Computed values

Task: estimate the LDA result for HfPtS4 in P2/m.
Answer: calculated Eg (direct) 0.863 eV

Task: estimate the GW (G0W0@PBE) result for wurtzite aluminium antimonide.
Answer: calculated Eg (direct) 1.645 eV
In experiments on AlSb (F-43m), the smallest direct gap is 2.3 eV.

Q: What does PBE give for HfZr2TiO8 in C222 (+1.6% axial strain along [001] at fixed cross-section)?
A: The calculated Eg (direct) is 2.948 eV.

Q: What does WC give for GeSi7 in R3m?
A: The calculated Eg (direct) is 1.306 eV.